First-principles data

Formula & Symmetry & Case & observed & Theory & Remark & Result \\
\hline
Hf$_{2}$S$_{6}$Sn & - & nanosheet & - & DFT (PBEsol) & - & electron effective mass m* 0.46 m₀ \\
gadolinium mononitride (GdN) & Fm$\bar{3}$m, #225 & (110)-oriented surface, slab thickness = 5.2 Å & - & PET-OMat-S (machine-learned potential) & - & surface energy σ 1.94 J/m^2 \\
KNa$_{3}$Se$_{2}$ & C2/m, #12 & - & - & DFT (PBE) & - & average distance d$_{avg}$ from Na to the 9 nearest atoms 3.272 angstrom \\
GeSc$_{2}$Se$_{2}$Te$_{2}$(100) & Imm2, #44 & slab thickness = 8.6 Å & - & rVV10 & doubtful: it includes the strain energy of another functional's geometry & surface energy σ 0.39 J/m^2 \\
GeS$_{2}$Se$_{2}$Sn & P2/m, #10 & nanosheet, 2 layers thick & - & PBEsol+D3(BJ) & - & computed smallest direct gap 0.386 eV \\
chalcopyrite AGS(110) & - & slab thickness = 6.1 Å & - & PET-OMat-S (machine-learned potential) & - & surface energy σ 0.35 J/m^2 \\
B2 CoFe(110) & Pm$\bar{3}$m, #221 & slab thickness = 9.9 Å & - & PET-OMat-S (machine-learned potential) & - & surface energy σ 2.31 J/m^2 \\
S$_{7}$SeSn$_{4}$ & P3m1, #156 & - & - & HSE06@PBE & - & computed band-gap energy 1.90 eV \\
N$_{8}$NbO$_{8}$SbTa$_{6}$ & P1, #1 & - & - & r2SCAN meta-GGA & - & energy of mixing ΔE$_{mix}$ (reference states: Ta$_{3}$NbN$_{4}$O$_{4}$ and Ta$_{3}$SbN$_{4}$O$_{4}$, both in space group Cm) 0.938 meV/atom \\
α-cristobalite germanium oxide & P4$_{1}$2$_{1}$2, #92 & - & GeO2 (P42/mnm): volume 9.21 Å³/atom (diffraction) & DFT (PBE) & - & volume 15.8 Å³/atom \\
Al$_{2}$As$_{5}$Ga$_{2}$In & Cm, #8 & - & - & DFT (PBE) & - & electron effective mass m* 0.04 m₀ \\
SSe$_{3}$W$_{2}$ & Pmn2$_{1}$, #31 & Sb$_{\mathrm{Se}}$ center (site 1 of 3), 16.7% Sb substitution & - & PBE+D3(BJ) & - & unit-cell parameter a 3.210 angstrom; lattice parameter b 13.05 angstrom; c-axis length 5.658 angstrom; average distance from the impurity site to the 3 nearest atoms 2.828 angstrom; per-atom volume change ΔV/V$_{0}$ 2.402 % \\
AlInO$_{6}$Y$_{2}$ & R3, #146 & - & - & r2SCAN meta-GGA & - & mass per unit volume 5.754 g/cm^3; average nearest-neighbor distance 2.009 angstrom; unit-cell parameter a 5.480 angstrom; c-axis length 13.83 angstrom; average distance d$_{avg}$ from Y to the 6 nearest atoms 2.309 angstrom; average distance d$_{avg}$ from In to the 6 nearest atoms 2.170 angstrom \\
GaAl4P5 & Imm2 & - & - & r2SCAN meta-GGA & - & computed largest E$_{g}$ near the Fermi energy 1.909 eV; computed energy separation between the highest filled and lowest empty states 1.909 eV \\
WMoTe4 & Pmn21 & - & - & PBE+D3(BJ) & - & unit-cell parameter a 3.477 angstrom; lattice parameter b 6.293 angstrom; c-axis length 13.31 angstrom; mass per unit volume 9.011 g/cm^3; average nearest-neighbor distance 2.730 angstrom; average spacing between neighboring layers 6.656 angstrom \\
Mg$_{2}$S$_{3}$Se$_{3}$SnZn$_{3}$ & P31m, #157 & Sb$_{\mathrm{Se}}$ center, 1 out of 9 & - & r2SCAN meta-GGA & - & largest atomic spin magnetic moment 0.162 Bohr magnetons \\